With PBE, we obtain for Hf2TiN3 (#71) (remark: doubtful: it includes the strain energy of another functional's geometry) an E_f of -1.8 eV/atom.
With MACE-MPA-0 (machine-learned potential), we obtain for Hf2GeSi3 (#5) an atomic volume of 17 A^3/atom.
Calculations on a (11-20) slab of InGa2Sb3 (#156) (film 6.6 angstroms in thickness) with PET-OMat-S (machine-learned potential) yield a γ_surf of 0.4 J m⁻².
Calculations on PbSb2O6-type SrSb2O6 with PBEsol yield a unit-cell parameter a of 5.304 Å and a lattice constant c of 5.378 Å. When it is measured, a = 5.272, c = 5.366 Å (294 K, diffraction).
Calculations on ZrSn3S8 (#12) with r²SCAN+D3(BJ) yield a unit-cell parameter a of 13.38 Å, a cell length b of 3.658 Å, a lattice constant c of 12.74 Å, a theoretical density of 4.228 g cm⁻³, a mean nearest-neighbour distance of 2.561 Å and an angle between the a and c axes of the conventional cell of 117.6 °.
With r²SCAN, we obtain for a (100) slab of Pb2Be2MgS5 (#12) (film 19.3 angstroms in thickness) an electron affinity χ of 4.8 eV.
With r²SCAN, we obtain for a (010) slab of CoWP (#62) (film 5.6 angstroms in thickness) (remark: doubtful: it includes the strain energy of another functional's geometry) a γ_surf of 2.6 J m⁻².
With PBEsol, we obtain for a C_{N} center (next to 2 In and 4 Sc) in ScInN2 (#123) (1-in-16 replacement) a calculated max. energy gap near EF of 0.212 eV and a calculated E_LUMO − E_HOMO of 0.000 eV.
Calculations on a V_{Ga}^× center (next to 4 Sb) in Ga3AsSb2 (#156) (supercell of 24 atoms) with LAK (remark: doubtful) yield a density of states within about 0.4 eV of the Fermi energy of 0.292 states/eV per atom.
With PBEsol+D3, we obtain for Ga4Al2AsP5 (#1) (remark: doubtful) an electron band mass of 0.33 m0.
With optB88-vdW, we obtain for WMoSi4 (#12) (remark: doubtful: it includes the strain energy of another functional's geometry) an E_f of -0.2 eV/atom.
Calculations on a Cd_{Cu} center in LiCuBr2 (#31) (Cd doping level: 25%) with r²SCAN (remark: doubtful) yield a total magnetization of the cell of 0.963 μB.